Calculated properties

1. PbSb2O6-type calcium metaantimonate: PET-OMat-S+D3(BJ) (machine-learned potential) volume per atom 13.5 Å³ per atom; vs measured: volume = 13.27 Å³/atom (294 K, diffraction)
2. HfRb2Cl4Br2 (space group I4/mmm): GAM volume per atom 32.4 Å³ per atom
3. titanium orthosilicate (TiSiO4) (space group I-4), +3% biaxial strain in the (001) plane: PBEsol volume per atom 20.7 Å³ per atom
4. ordered Cd0.6Hg0.4Se (space group I-4m2): Stillinger-Weber (force field) (remark: without LO-TO splitting) maximum zone-center phonon frequency (no LO-TO splitting) 255 cm⁻¹
5. 8H-carborundum, at 2.5 GPa: r2SCAN lattice parameter along the a axis 3.067 Å, lattice parameter c 20.06 Å, calculated density 3.259 g/cm3, mean nearest-neighbour distance 1.878 Å, shortest Si–X distance (X in the first shell) 1.877 Å, d_max from Si to its first coordination shell 1.886 Å; vs measured: SiC (8H, P63mc) at ambient pressure: a = 3.079, c = 20.147 Å (300 K); SiC (phase not stated) at ambient pressure: density = 3.2 g/cm³ (fibre)
6. K3H2F (space group Immm): r2SCAN lattice parameter along the a axis 3.901 Å, b 5.508 Å, lattice parameter c 11.73 Å, calculated density 1.823 g/cm3, mean nearest-neighbour distance 2.723 Å, shortest K–X distance (X in the first shell) 2.691 Å
7. Zn2CdS3 (space group P31m): r²SCAN+D3(BJ) volume per atom 21.1 Å³ per atom
8. Ir3Rb2CsO6 (space group Cm): HSE06 calculated density 9.453 g/cm3, mean nearest-neighbour distance 2.260 Å, lattice parameter along the a axis 5.690 Å, b 9.856 Å, lattice parameter c 6.405 Å, conventional unit cell angle β 107.2 degrees
9. CdCu2Zn4 (space group I4/mmm): vdW-DF2 computed E_gap 0.00 eV
10. Cu2KSbSe4 (space group I-42m): HSE06 volume per atom 26.8 Å³ per atom
11. Ag4PdNiY6 (space group C2/m): r2SCAN Pd–neighbour distance averaged over the 8 closest atoms 3.092 Å, Ni–neighbour distance averaged over the 8 closest atoms 3.036 Å
12. MgCa3N (space group Pm-3m): PET-MAD-S 1.6 (machine-learned potential) Hill shear modulus 26.72 GPa, Young's modulus (Voigt–Reuss–Hill average) 65.46 GPa, C11 73.19 GPa, C12 22.91 GPa, C44 27.83 GPa, νH 0.225